Computed values

Calculations on a (10-10)-oriented wurtzite cadmium selenide surface (space group P63mc) (3.8 Å thin film) with PBEsol yield an ionization potential (IP) of 5.69 eV. Measurements on CdSe (P63mc) find an ionisation energy of 6.62 eV (photoemission). Calculations on the (110) surface of YAl2N3 (space group Cmc21) (5.0 Å film) with PBE yield an ionization potential (IP) of 3.40 eV. Calculations on a (11-20)-oriented Ga2NP surface (space group R3m) (7.0 Å thin film) with vdW-DF-cx yield an ionization potential (IP) of 5.20 eV. Calculations on the (11-20) surface of HfOTe (space group P3m1) (3.5 Å film) with r2SCAN yield an ionization potential (IP) of 6.18 eV. Calculations on a sheet of WS2 (space group P63/mmc) (1 layer) with r2SCAN yield an ionization potential (IP) of 5.90 eV. Experiment gives WS2 (R3m) an ionisation energy of 5.74 eV (film, 1 layer). With PBE+D3(BJ), we obtain for the (11-20) surface of CuAgBr2 (space group R3m) (8.1 Å film) an ionization potential (IP) of 5.28 eV. With PBE+D3(BJ), we obtain for a (11-20)-oriented SiPb surface (space group P63mc) (8.8 Å thin film) an ionization potential (IP) of 4.52 eV. Calculations on a (110)-oriented rock-salt strontium telluride surface (9.4 Å thin film) with PBEsol yield an ionization potential (IP) of 4.26 eV. Calculations on the (001) surface of hexagonal La2O3 (space group P-3m1) (6.0 Å film) with PBEsol yield an ionization potential (IP) of 5.63 eV. With r²SCAN+D3(BJ), we obtain for a 2D slab of In2TeSe (space group P63mc) (1-layer) (remark: doubtful) an ionization potential (IP) of 5.62 eV. Calculations on the (100) facet of sodium tantalate (NaTaO3) (space group Cmcm) (14.4 Å thin film) with PBE yield an ionization potential (IP) of 7.21 eV. With PBE+D3(BJ), we obtain for a (11-20)-oriented Al2NP surface (space group P3m1) (7.0 Å thin film) an ionization potential (IP) of 5.27 eV.